DFT results

formula	symmetry	case	method	remark	result	lab value
ε-InSe	-	nanosheet, 2-layer stack	HSE06	-	calculated smallest valence-to-conduction band gap at the same k-point 1.828 eV	InSe (P-6m2): optical gap 1.9 eV (film, 2 layers, 300 K, photoluminescence)
tetragonal Mo₆IrCu	P4/mmm, tetragonal	W_{Mo} center (next to 4 Ir and 8 Mo), with 16.7% tungsten	PBEsol	-	N(E) within ~0.4 eV of E_F 0.833 states/eV per atom	-
(0001) hcp Au surface	P6₃/mmc, hexagonal	21.9 Å thin film	LDA	doubtful: it includes the strain energy of another functional's geometry	surface energy 1.46 J m-2	Au (fcc, Fm-3m): mean surface energy 1.4 J/m² (solid surface tension)
In3AlAs4	Cm	(010) surface, 8.4 Å film	LDA	-	ionisation energy 5.22 eV	-
Mg2ZnO3	P-3m1	(10-10) surface, 10.4 Å film	PBEsol	-	surface energy 2.69 J m-2	-
monoclinic Li₂Na₅AgO₄	C2/m, monoclinic	-	PBE	-	mass per unit volume 2.809 g cm⁻³; mean NN distance 2.145 Å; a-axis lattice constant 11.70 Å; lattice parameter b 5.833 Å; lattice constant c 5.619 Å; interaxial angle β in the conventional cell 112.0 deg	-
triclinic Hf₃Zr₄N₇	P1̄, triclinic	-	r2SCAN+D3(BJ)-ATM	-	N(E) within ~0.4 eV of E_F 0.311 states/eV per atom	-
(112̄0) trigonal ordered Mg₀.₅Zn₀.₅O surface	P3m1, trigonal	8.2 Å thin film	BLYP	-	calculated band gap E_g 2.17 eV	Mg0.5Zn0.5O (alloy, P63mc): band gap 4.5 eV (film)
3R-MoSSe	-	nanosheet, 2-layer stack	r2SCAN+rVV10	doubtful	conduction band minimum below the vacuum level 5.14 eV	-
B1 SrS	-	-	PBEsol	-	a-axis lattice constant 5.976 Å; mass per unit volume 3.724 g cm⁻³; mean NN distance 2.988 Å; shortest interatomic distance d_min 2.988 Å	a = 6.02 Å, density 3.7 g/cm³ (cubic, 288 K)
(0001) hexagonal Sr₃CrN₃ surface	P6₃/m, hexagonal	5.2 Å thin film	r2SCAN	-	mean NN distance 2.088 Å; slab thickness d between the centres of the outermost atoms 2.570 Å; shortest interatomic distance d_min 1.734 Å	-
monoclinic InGa₄AlN₆	Cm, monoclinic	neutral In_{Ga} center (site 4 of 4), supercell of 36 atoms	PBEsol	-	average outward breathing displacement of the defect's nearest neighbours 0.152 Å; maximum host-atom displacement Δr_max 0.162 Å	-
SiSSe	-	sheet	HSE06	doubtful	conduction band minimum below the vacuum level 5.09 eV	-
In2SeS	R3m	-	PET-MAD-S 1.6+D3(BJ) (machine-learned potential)	-	isotropic shear modulus μ (Hill approximation) 16.34 GPa; aggregate Young's modulus Y (VRH) 41.72 GPa; single-crystal elastic constant C11 75.67 GPa; single-crystal elastic constant C12 26.95 GPa; single-crystal elastic constant C13 13.51 GPa; single-crystal elastic constant C33 40.05 GPa	-
IrPt2PdSi4	Pm	Al substituting for Si (site 4 of 4), 12.5% Al	PBE	-	a-axis lattice constant 5.592 Å; lattice parameter b 3.528 Å; lattice constant c 6.131 Å; average distance from the dopant site to its 8 nearest neighbors 2.648 Å; atomic volume change ΔΩ/Ω_0 0.553 %	-
Y₆I₅Cl	-	nanosheet	MACE-MPA-0 (machine-learned potential)	doubtful: the cell and its end members may not have kept one structure	mixing energy relative to isostructural YCl and YI sheets 2.724 meV/atom	-
cubic LiCd	Fd3̄m, cubic	Ga_{Li} center, substitution level 1/16	MACE-MPA-0 (machine-learned potential)	-	substitutional energy 0.41 eV	-
rhombohedral ScInAl₂N₄	R3m, rhombohedral	neutral In_{Sc} center, supercell of 32 atoms	PBE	-	average outward breathing displacement of the defect's nearest neighbours 0.049 Å; maximum host-atom displacement Δr_max 0.059 Å	-
CdZn5S4TeSe	Cm	-	MACE-MPA-0+D3(BJ) (machine-learned potential)	-	isotropic shear modulus μ (Hill approximation) 24.50 GPa; aggregate Young's modulus Y (VRH) 65.41 GPa; Γ-point frequency of the computational cell's topmost phonon branch 315.6 cm-1; mixing enthalpy with respect to Cm CdZn₅S₄Te₂ and Cm CdZn₅S₄Se₂ -0.212 meV/atom	-
FeB-type TiSi	-	neutral V_{Ti} center, supercell size: 32 atoms, chemical potential limit: Si-rich	PBEsol	-	formation energy E_f 1.80 eV	-
monoclinic Cd₂P₃I	C2/c, monoclinic	-	PBE	doubtful: it includes the strain energy of another functional's geometry	formation energy -0.26 eV per atom	-
orthorhombic TiRuSi	Pnma, orthorhombic	-	PBE	-	volume 14.6 Å³ per atom	TiRuSi (Ima2): volume 14.16 Å³/atom (diffraction)
tetragonal LiVO₂	P4/mmm, tetragonal	Pd_{Li} center, substitution level 1/8	rev-vdW-DF2	-	N(E) within ~0.4 eV of E_F 0.575 states/eV per atom; total magnetization of the cell 0.003 μB; highest spin magnetic moment among all atomic sites 1.455 μB	-
(112̄0) rhombohedral Li₂AuAlAs₂ surface	R3m, rhombohedral	8.5 Å thin film	r2SCAN+D3(BJ)	doubtful: it includes the strain energy of another functional's geometry	surface energy 0.54 J m-2	-
(112̄0) rhombohedral HfMoFe₂Sb₂ surface	R3m, rhombohedral	8.4 Å thin film	PBE	doubtful	vacuum work function 4.17 eV	-
(112̄0) rhombohedral RbLaO₂ surface	R3̄m, rhombohedral	3.8 Å thin film	AM05	-	surface energy 0.62 J m-2	-
trigonal InGaAlAs₃	P3m1, trigonal	-	PBEsol	-	formation energy -0.28 eV per atom	-
monoclinic Al₃PSb₂	Cm, monoclinic	Ge_{P} center, substitution level 1/5	PET-MAD-S 1.6 (machine-learned potential)	-	substitutional energy 1.59 eV	-
In2Ga2SSe3	Cm	sheet, 2 layers	LDA	doubtful	ionisation energy 5.69 eV	-
(110) orthorhombic PdPb₄ surface	Ccce, orthorhombic	11.8 Å thin film	PET-MAD-S 1.6 (machine-learned potential)	-	surface energy 0.53 J m-2	-
(112̄0) hexagonal VMoN₂ surface	P6̄m2, hexagonal	6.9 Å thin film	r2SCAN	-	calculated band gap E_g 0.00 eV	-
KF	Fm-3m	-	PET-MAD-S 1.6+D3(BJ) (machine-learned potential)	-	formation energy -3.02 eV per atom	formation enthalpy -563 kJ/mol, or -2.92 eV/atom (298 K)